CoPtNi (P3m1, trigonal) | DFT-r2SCAN | density of states within about 0.4 eV of the Fermi level 0.977 states/eV per atom | spin polarisation near the Fermi level -68.48 % | largest spin moment on one atom 1.996 μB
2H-WS2 (P63/mmc), sheet, 2 layers | DFT-PBEsol | computed smallest direct gap 1.859 eV [experimental value: bulk WS2 (P63/mmc): smallest direct gap = 2.0 eV (300 K, A exciton transition energy, exciton binding not added)]
CdHgSSe(11-20) (R3m, rhombohedral), 8.5 Å thin film | DFT-PBEsol | surface energy 0.27 J/m²
Hf3Zr2Sn (Pmm2, orthorhombic), yttrium dopant on a zirconium site (site 3 of 3), 1/8 substitution | DFT-PBEsol | lattice constant a 3.181 Å | lattice constant b 15.22 Å | lattice constant c 5.424 Å | mean distance from the doped site to its 12 nearest neighbours 3.165 Å | change in volume per atom 1.032 %
Mg2Ir5CoB2 (P4/mbm, tetragonal) | DFT-PBEsol | net moment 0.25 μB per atom
TaIrSi(010) (Pnma, orthorhombic), 3.8 Å thin film | optB88-vdW | computed band gap 0.00 eV
MgFeF4 (Cmmm), (100) surface, 13.3 Å film | DFT-PBEsol | work function 5.39 eV
AlOCl (Pmmn, orthorhombic) | HSE06@PBE | computed widest gap near the Fermi level 7.275 eV | computed gap between filled and empty levels 7.275 eV
HfTa2Nb2C5 (Cm, monoclinic), neutral carbon vacancy (site 5 of 5), calculated in a cell of 30 atoms | revPBE | density of states within about 0.4 eV of the Fermi level 0.338 states/eV per atom
ZnCdO2, (110) film, about 9 Å thick ({100} on the underlying cubic axes), with Mn for the outermost Cd | DFT-PBE | mean distance to the nearest neighbour 2.152 Å | height between the outermost atoms 6.897 Å | distance from a replaced site to the nearest atom of the rest of the film 2.085 Å
Cd3CoSe2S2 (Amm2, orthorhombic) | optB88-vdW | largest spin moment on one atom 2.424 μB
Sc6Se3Te2S4, atomically thin sheet | DFT-PBE (remark: doubtful: it includes the strain energy of another functional's geometry) | energy of formation -1.66 eV per atom
KLiNb2O6 (R3, rhombohedral) | DFT-r2SCAN | energy of formation -2.73 eV per atom
K2Zn6O7(100) (P4_2/mnm, tetragonal), 10.8 Å thin film | DFT-PBEsol | ionization potential 5.10 eV
WO2F2, neutral O vacancy in a sheet, 20-atom cell | DFT-PBEsol (remark: doubtful) | work function 5.82 eV
In2GaAlN4 (P3m1, trigonal) | HSE06@PBE | computed widest gap near the Fermi level 1.729 eV | computed gap between filled and empty levels 1.729 eV
SrHCl (P4/nmm, tetragonal) | DFT-PBE | mean electron mass 0.58 electron masses
WMo2Se6 (Cm, monoclinic), sulfur dopant on a selenium site (site 4 of 6), 1/18 substitution | PBE+D3(BJ) | lattice constant a 12.79 Å | lattice constant b 3.274 Å | lattice constant c 9.859 Å | mean distance from the doped site to its 3 nearest neighbours 2.408 Å | change in volume per atom -0.632 %
MoRuNi (C2/m, monoclinic) | DFT-PBEsol | energy of formation 0.07 eV per atom
Sn3Si (P-4m2, tetragonal) | PET-MAD-S 1.6 (machine-learned potential) | volume 31.2 Å³ per atom
Li5In4, (0001)-oriented slab, approximately 9 Å thick, {111} in cubic notation, with cadmium replacing the outermost lithium | DFT (LDA) | computed band gap 0.00 eV
In3PSb2(010) (Imm2, orthorhombic), 13.4 Å thin film | HSE06+D3(BJ) | ionization potential 4.94 eV
HfSn2S5Se (Cm, monoclinic), atomically thin sheet, 1 ML | DFT (LDA) (remark: doubtful) | ionization potential 6.58 eV
FeI2 (P-3m1), sheet, 1 layer | rev-vdW-DF2 (remark: not the ground state) | net moment 1.33 μB per atom
MnCoSi(100) (Pnma, orthorhombic), 11.2 Å thin film | DFT-PBEsol | surface energy 2.57 J/m²
alpha-Si3N4 (P31c), Bi substituting for Si (site 2 of 2), 1 in 12 | SCAN | computed widest gap near the Fermi level 1.994 eV | computed gap between filled and empty levels 0.114 eV [experimental value: undoped Si3N4 (P31c): optical gap = 5.6 eV (powder, diffuse reflectance edge)]
RuSn2(101) (I4/mcm, tetragonal), 6.4 Å thin film | DFT-PBEsol | mean distance to the nearest neighbour 2.672 Å | distance between the film's outermost nuclei 4.979 Å | shortest distance between two atoms 2.636 Å
Pd3Fe(100) (Pmmn, orthorhombic), 6.7 Å thin film | MEAM (force field) (remark: doubtful: the cell isn't fully relaxed) | surface energy 1.69 J/m²
SnF4 (I4/mmm, tetragonal), oxygen dopant on a fluorine site (1-fold site), doped with 25% oxygen and biaxially strained by +0.8% in the (001) plane | HSE06+D3(BJ) (remark: doubtful) | computed widest gap near the Fermi level 2.381 eV
Cs2SnI6 (Fm-3m), (111) surface, 6.7 Å film | PBEsol+D3 | ionization potential 5.62 eV [experimental value: Cs2SnI6 (Fm-3m): ionisation energy = 5.92 eV (approximate value, X-ray photoelectron spectroscopy)]
SiGe (P-1, triclinic), cobalt dopant on a silicon site (next to 1 Ge and 3 Si), 1/16 substitution | DFT-PBE (remark: doubtful: it includes the strain energy of another functional's geometry) | substitution energy 1.32 eV
wurtzite CdTe | DFT-r2SCAN | computed widest gap near the Fermi level 1.200 eV | computed gap between filled and empty levels 1.200 eV [experimental value: CdTe (P63mc): band gap = 1.47 eV (film, UV-Vis absorption)]